- NaO3 (P21), -0.5% uniaxial strain along [001]: r2SCAN meta-GGA volume 13 Å³/atom [observed: unstrained NaO3 (Imm2): volume = 13.33 Å³/atom (diffraction)]
- Lu2MoO6 (I-42m): HSE06 hybrid DFT lowest optical phonon at the zone centre (negative if imaginary) 75.26 cm⁻¹
- alpha-B (R-3m), +1.5% uniaxial strain along [11-20]: r2SCAN meta-GGA volume 7 Å³/atom [observed: unstrained B (R-3m): volume = 7.32 Å³/atom (diffraction)]
- tetragonal intermetallic Mn₃Pt₂ (P4/mmm): OFR2 (remark: not the ground state; doubtful) magnetic moment 1.8 μB/atom
- tetragonal CdGeK₂S₄ (I4̄): DFT (PBEsol) formation energy -0.9 eV/atom
- CuAlCl4 (I-4): DFT (PBEsol) lowest optical phonon at the zone centre (negative if imaginary) 58.23 cm⁻¹
- orthorhombic GeSi₄Sn (Imm2): PET-OMat-S (machine-learned potential) volume 23 Å³/atom
- rhombohedral As₂SSe₂ (R3̄m), (0001) in-plane biaxial strain of +3%: LAK theoretical smallest direct gap 0.547 eV